| Compound | Space group | Case | Theory | Remark | Result | lab value |
|---|---|---|---|---|---|---|
| KLuS2 (potassium lutetium sulfide) | R-3m | - | HSE06 | - | calculated smallest valence-to-conduction band gap at the same k-point 4.278 eV; hole eff. mass (directional harmonic avg.) 0.508 mₑ | - |
| In5GaN3As3 | P3m1 | - | r2SCAN | - | density of electronic states g(E) within roughly 0.4 eV on either side of the Fermi level 0.278 states/eV per atom | - |
| W3Ru2 | R-3m | - | PBEsol | - | V/N 15 Å³/atom | - |
| YbPt | Pm-3m | (111) in-plane biaxial strain of +2.4% | AM05 | doubtful: the average over energy may be far from the value at the Fermi level itself, and can even change the other way | density of electronic states g(E) within roughly 0.2 eV on either side of the Fermi level 10.10 states/eV per atom | - |
| RuPd4NiSi3 | Amm2 | - | PBEsol | - | density of electronic states g(E) within roughly 0.2 eV on either side of the Fermi level 0.488 states/eV per atom; Hill shear modulus 42.84 GPa; aggregate Young's modulus Y (VRH) 120.2 GPa; Poisson's ratio (Hill) 0.403; polycrystalline P-wave velocity 5.337 km/s; shear sound speed (polycrystalline) 2.148 km/s | - |
| 1T-HfSe2 | P-3m1 | - | HSE06 | - | calculated band gap 1.2 eV | band gap = 1.22 eV (CdI2-type layered hexagonal, single crystal, 300 K, optical absorption) |
| SnPb4S3Se2 | I4/mmm | - | LDA | - | E_f -0.6 eV per atom | - |
| LuScGe2O7 | C2 | - | r2SCAN | - | Debye temperature (elastic) 437.7 K | - |
| Y3Co3Sn | Cmcm | - | r2SCAN | doubtful | V/N 20 Å³/atom | - |
| Na3ScCl6 | R3 | - | HLE17 | - | calculated smallest valence-to-conduction band gap at the same k-point 4.161 eV | - |
| Hf3NiN | Cmcm | - | PET-OMAD-S (machine-learned potential) | - | bulk elastic modulus 164 GPa | - |
| Sc3Ir2Mg3 | P-62m | - | HSE06 | - | lowest Γ-point phonon frequency excluding acoustic modes (imaginary reported as negative) 75.99 cm⁻¹ | - |
| Mo2RhPt | Cmmm | [100], [010] shear strain component = +2.25% | SCAN+rVV10 | - | calculated band gap 0.0 eV | - |
| kesterite copper zinc germanium sulfide | I-4 | -3% axial strain in the [110] direction | PBEsol | - | median photon energy of the optical transitions 4.006 eV; energy relative to the unstrained structure 5.420 meV per atom; uniaxial tensile stress (negative in compression) -3.090 GPa | - |
| C10H14O4Pt | P-1 | -2.4% (001) biaxial strain, out-of-plane dimension fixed | r²SCAN+D3(BJ) | - | calculated smallest valence-to-conduction band gap at the same k-point 2.676 eV | - |
| Zr3NbGa2C2 | P-6m2 | - | r2SCAN | - | V/N 16 Å³/atom | - |
| BaCaCu8P4 | C2/m | - | r2SCAN | - | unit-cell edge length a 7.862 Å; length of lattice vector b 7.992 Å; cell length c 7.549 Å; mass density 5.869 g/cm^3; mean nearest-neighbour (NN) spacing 2.417 Å; angle β between the conventional lattice vectors a and c 105.0 ° | - |
| rock-salt tantalum carbide | - | - | PBEsol | - | elastic modulus C44 183.8 GPa; Poisson's ratio (Hill) 0.228; polycrystalline P-wave velocity 6.693 km/s; shear sound speed (polycrystalline) 3.974 km/s; Debye temperature (elastic) 589.8 K | C44 = 190 GPa (B1, single crystal, neutron data), Poisson's ratio = 0.24 (298 K), Debye temperature = 616 K (NaCl type, calorimetric) |
| TiAg | R-3m | - | SCAN | - | density of electronic states g(E) within roughly 0.4 eV on either side of the Fermi level 1.172 states/eV per atom | - |
| Pt4S5Te3 | Pm | - | LDA | - | calculated band gap 0.0 eV | - |
| SnAu2Br8 | P-1 | - | B3LYP | - | calculated smallest valence-to-conduction band gap at the same k-point 1.210 eV | - |
| PdPt2Sb2 | R-3m | +2% axial strain in the [11-20] direction | PBEsol | - | V/N 20 Å³/atom | - |
| CSi5 | R32 | - | HSE06 | - | calculated smallest valence-to-conduction band gap at the same k-point 1.512 eV | - |
| GaPO4 | C2/m | on the lattice of GaVO4 | r2SCAN | - | hole eff. mass (directional harmonic avg.) 2.674 mₑ | - |
| KBaHgBi | F-43m | - | PBEsol | - | electron effective mass m* 0.17 mₑ | - |
| Ti3In | Cmcm | - | r2SCAN | doubtful: the average over energy may be far from the value at the Fermi level itself, and can even change the other way | density of electronic states g(E) within roughly 0.2 eV on either side of the Fermi level 0.865 states/eV per atom | - |
| CoAl2 | Fm-3m | - | MACE-MPA-0 (machine-learned potential) | without LO-TO splitting | highest optical phonon frequency at Γ 280 cm⁻¹ | - |
| L12 Ni3Fe | - | - | rMS-RPBEl | - | V/N 11 Å³/atom | volume = 11.14 Å³/atom (diffraction) |
| WNiGa | Cmmm | - | SG4 | - | V/N 13 Å³/atom | - |
| BaSr2O3 | C2/c | - | optPBE-vdW | doubtful: it includes the strain energy of another functional's geometry | E_f -2.9 eV per atom | - |
| L12 PdCu3 | - | -2% axial strain in the [111] direction | HSE06 | - | calculated band gap 0.0 eV | unstrained PdCu3 (Fm-3m): band gap = 0 eV (a metal, no gap) |
| KGaTe2 | I-42d | - | MN15 | - | calculated band gap 3.1 eV | - |